Measurements on unstrained Al5C3N (alloy, P63/mmc) find a band gap of 2.2 eV.
Q: What does PBE0@PBE give for hexagonal Al₅C₃N (space group P6₃/mmc) (+1% uniaxial strain along [0001])?
A: The calculated electronic band gap is 3.0 eV.

In experiments on In0.5Ga0.5N (alloy, wurtzite, P63mc), the band gap is 1.75 eV (film, 295 K, optical absorption).
Task: estimate the GW (G0W0@PBE) result for trigonal ordered In₀.₅Ga₀.₅N (space group P3m1) (+1% uniaxial strain along [0001]).
Answer: calculated electronic band gap 0.7 eV

Q: What does HSE06@PBE give for orthorhombic W₂MoO₉ (space group Cmmm) (+1.6% biaxial strain in the (001) plane)?
A: The calculated electronic band gap is 1.8 eV.

Task: estimate the DFT (PBE) result for tetragonal Ba₂PbSnO₆ (space group P4/mmm) (-0.5% biaxial strain in the (001) plane).
Answer: calculated electronic band gap 0.0 eV

Q: What does PBE+D3 give for Si6GeC5 (space group P31m) (+3% uniaxial strain along [11-20])?
A: The calculated electronic band gap is 1.2 eV.

Q: What does r2SCAN+rVV10 give for MnFeCo3Pd3 (space group Pmmm)?
A: The calculated electronic band gap is 0.0 eV.

Task: estimate the DFT (PBEsol) result for cubic CdSe₂ (space group Pa-3) (on the lattice of CuSe2).
Answer: calculated electronic band gap 0.0 eV

As measured, Cd0.5Zn0.5S0.5Se0.5 (wurtzite, P63mc) has a band gap of 2.43 eV (film, 300 K, optical transmission).
Task: estimate the HSE06@PBE result for orthorhombic ordered Cd₀.₅Zn₀.₅S₀.₅Se₀.₅ (space group Pmm2) (+1% biaxial strain in the (010) plane).
Answer: calculated electronic band gap 1.8 eV

Q: What does HSE06@PBE give for trigonal Cs₄Au₆S₅ (space group P31m) (at 2 GPa)?
A: The calculated electronic band gap is 3.1 eV.

Task: estimate the DFT (PBE) result for hexagonal ScFeGe (space group P-62m) (spins ferromagnetic).
Answer: calculated electronic band gap 0.0 eV

As measured, unstrained CaSnO3 (Pnma) has a band gap of 4.4 eV (powder, diffuse reflectance).
Q: What does GW (G0W0@PBEsol) give for CaSnO3 (space group Pm-3m) (on the lattice of PbSnO3)?
A: The calculated electronic band gap is 2.2 eV.

Q: What does HSE06@PBE give for monoclinic GeC₅Si₂ (space group Cm) (+1% uniaxial strain along [100])?
A: The calculated electronic band gap is 2.0 eV.

Task: estimate the mBJ result for monoclinic MgSnGe₂N₄ (space group Cm) (at 20 GPa).
Answer: calculated electronic band gap 1.7 eV

Q: What does DFT (r2SCAN) give for tetragonal Sr₂HfPbO₆ (space group P4/mmm)?
A: The calculated electronic band gap is 2.0 eV.

Q: What does HSE06@PBE give for hexagonal ordered In₀.₅Ga₀.₅Te (space group P-6m2)?
A: The calculated electronic band gap is 0.7 eV.

Q: What does WC give for orthorhombic HfSnS₄ (space group Cmmm)?
A: The calculated electronic band gap is 0.0 eV.

Q: What does DFT (r2SCAN) give for monoclinic WCrP₄ (space group Cm) (on the lattice of WReP4)?
A: The calculated electronic band gap is 0.0 eV.

Task: estimate the DFT (PBEsol) result for hexagonal PdRuSi (space group P-62m) (+1% biaxial strain in the (0001) plane).
Answer: calculated electronic band gap 0.0 eV

Experimentally, unstrained Ta (Im-3m) has a band gap of 0 eV (a metal, no gap).
Q: What does SCAN give for alpha-Ta (+1.5% biaxial strain in the (001) plane, other dimensions held)?
A: The calculated electronic band gap is 0.0 eV.

Task: estimate the hybrid DFT (HSE06) result for rhombohedral PbHgAsBr (space group R3m).
Answer: calculated electronic band gap 1.6 eV

Q: What does r2SCAN+SOC give for rhombohedral ZrWSiN (space group R3m) (at 20 GPa)?
A: The calculated electronic band gap is 0.0 eV.

Q: What does LDA (VWN) give for Sc2Ge2O5 (space group P-3m1)?
A: The calculated electronic band gap is 1.0 eV.

Q: What does DFT (PBEsol) give for Li2HOCl (space group Pnma) (+2.4% biaxial strain in the (001) plane, other dimensions held)?
A: The calculated electronic band gap is 5.1 eV.

Q: What does DFT-LDA give for cubic PbTiO₃ (space group Pm-3m)?
A: The calculated electronic band gap is 1.5 eV.